Computed values

With PBE, we obtain for the hexagonal HfWN2(11-20) surface (P-6m2) (8.8 Å thick) a workfunction of 4.21 eV. Calculations on a neutral Ga vacancy (site 1 of 2) in ScGa2Al3N6 (Cm) (36-atom cell, from the pure elements) with PBE (remark: doubtful: it includes the strain energy of another functional's geometry) yield an E_f of 7.02 eV. With PW91, we obtain for monoclinic Ga2BP3 (Pm) an electron effective mass of 0.31 mₑ. With HSE03, we obtain for the (11-20) surface of Hg2SeTe (R3m) (9.1 Å film) a VBM depth below vacuum of 5.46 eV. With PBE, we obtain for the tetragonal CaNiGeH(100) surface (P4/nmm) (3.9 Å thick) a near-Fermi-level density of states (DOS, window half-width ≈ 0.2 eV) of 0.542 states/eV per atom. Calculations on Sb substituting for P in LiPF6 (R-3) (1 in 4) with HSE06@PBE yield a calculated largest energy gap near the Fermi level of 7.995 eV and a calculated energy separation between the highest filled and lowest empty states of 7.995 eV. With WC, we obtain for monoclinic Cd2MgHgS2Te2 (Cm) (remark: doubtful: it includes the strain energy of another functional's geometry) a formation enthalpy of -0.54 eV atom⁻¹. Calculations on TiSnS2Se2 (P2/m) with PBE+D3(BJ) yield a near-Fermi-level density of states (DOS, window half-width ≈ 0.2 eV) of 0.246 states/eV per atom. Calculations on a neutral Te vacancy in rhombohedral Zn2SeTe (R3m) (biaxially strained by +0.5% in the (0001) plane ({111} in cubic notation), cell of 28 atoms) with PBEsol yield an average outward displacement of the defect's nearest neighbors of -0.392 Å and a largest displacement of a host atom of 0.756 Å. With PBEsol, we obtain for Cd5HgS6 (Pm) a V/N of 24.9 A^3/atom. Calculations on the rocksalt AlN(001) surface (6.1 Å thick) with PBE (remark: doubtful: it includes the strain energy of another functional's geometry) yield a surface energy γ of 1.24 J/m². With PBE0, we obtain for a neutral In vacancy in Sc2InAl2N5 (R3m) (40-atom cell) (remark: doubtful: the moment doesn't fit the electron count, so bands are partly filled on this k-mesh) a calculated largest energy gap near the Fermi level of 1.974 eV, a calculated energy separation between the highest filled and lowest empty states of 0.000 eV, a total spin magnetic moment of the cell of 1.75 Bohr magnetons and a maximum local spin moment of 0.308 Bohr magnetons. Calculations on an ultrathin sheet of monoclinic HfPtS4 (P2/m) (thickness of 3 layers) with LDA (remark: doubtful: the cells may differ in a second way, such as a distortion that only some of them made, so their differences needn't come from the stated change) yield a VBM depth below vacuum of 6.21 eV. Calculations on monoclinic HgZn3Te2Se2 (Cm) with r2SCAN yield a V/N of 27.2 A^3/atom. Calculations on orthorhombic PtPdGe2 (Pmc21) with PET-OMat-S (machine-learned potential) yield an incompressibility of 132 GPa. With HSE06@PBE, we obtain for gamma-AlH3 a calculated minimum direct band gap of 4.447 eV. Measurements on AlH3 (R-3c) find an optical gap of 3.72 eV (powder, UV-vis diffuse reflectance absorption edge). Calculations on monoclinic GaAlSbAs (Cm) with LDA (remark: doubtful: it includes the strain energy of another functional's geometry) yield an excess enthalpy over a mechanical mixture of Cm GaAlSb2 and Cm GaAlAs2 of 12.00 meV/atom. Calculations on a neutral Pd vacancy (next to 2 Li and 10 Pd) in LiPd7 (Fm-3m) (32-atom cell, Pd-rich) with PET-OMAD-S (machine-learned potential) yield an E_f of 1.47 eV. With r2SCAN+rVV10, we obtain for rhombohedral BiSbTe2Se (R3m) (remark: doubtful: it includes the strain energy of another functional's geometry) an excess enthalpy over a mechanical mixture of R3m BiSbTe3 and R3m BiSbSe3 of 7.166 meV/atom. Calculations on vanadium at the Ti position in trigonal TiSnS3Se (P3m1) (1-in-4 replacement) with HSE06 (remark: doubtful: the moment doesn't fit the electron count, so bands are partly filled on this k-mesh) yield a calculated largest energy gap near the Fermi level of 0.375 eV, a calculated energy separation between the highest filled and lowest empty states of 0.000 eV, a total spin magnetic moment of the cell of 2 Bohr magnetons and a maximum local spin moment of 1.820 Bohr magnetons. Calculations on a (11-20)-oriented film of ZrWC2 (thickness ≈ 9 Å, indices referred to the ordered cell, Nb substituted for the outermost W) with r2SCAN yield a workfunction of 3.53 eV. With PET-OMat-S (machine-learned potential), we obtain for In at the Cd position in α-CdSO4 (1-in-4 replacement) a substitutional energy of 0.74 eV. Calculations on Ti at the vanadium position in tetragonal ZrVF6 (I4/mmm) (1-in-4 replacement) with r2SCAN (remark: doubtful: it includes the strain energy of another functional's geometry) yield a substitutional energy of -0.29 eV. Calculations on a (010)-oriented film of CsRbAu2Se2 (around 11 Å in thickness, indices relative to the ordered structure's axes) with RPBE yield a VBM depth below vacuum of 3.91 eV. With PBE, we obtain for a neutral S vacancy in a sheet of NbS2 (36 atoms per supercell) (remark: doubtful) a workfunction of 5.36 eV. With rev-vdW-DF2, we obtain for rhombohedral ZrC (R3m) a calculated energy separation between the highest filled and lowest empty states of 0.000 eV. Calculations on Sb at the Si position in rhombohedral Cd2GeSiO6 (R3) (1-in-4 replacement) with r2SCAN yield an a of 5.072 Å, a lattice constant c of 15.24 Å, an average distance from the dopant site to its 6 nearest neighbors of 2.007 Å and a lattice volume change on a per-atom basis of 4.552 %. Calculations on Pb substituting for Al (site 2 of 4) in Al8As7Sb (C2) (1 in 16) with LAK yield a total spin magnetic moment of the cell of 1 Bohr magnetons and a maximum local spin moment of 0.126 Bohr magnetons. With PBE, we obtain for ScAuGe (F-43m) a formation enthalpy of -0.72 eV atom⁻¹. Calculations on orthorhombic HfTi3O8 (C222) with PBE yield a formation enthalpy of -3.18 eV atom⁻¹. Calculations on a sheet of Ga2TeSe (P3m1) (2 layers) with LDA yield a VBM depth below vacuum of 5.10 eV. Calculations on monoclinic Si5C4Ge (Cm) with r2SCAN yield an a of 5.570 Å, a lattice parameter b of 16.43 Å and a lattice constant c of 3.162 Å.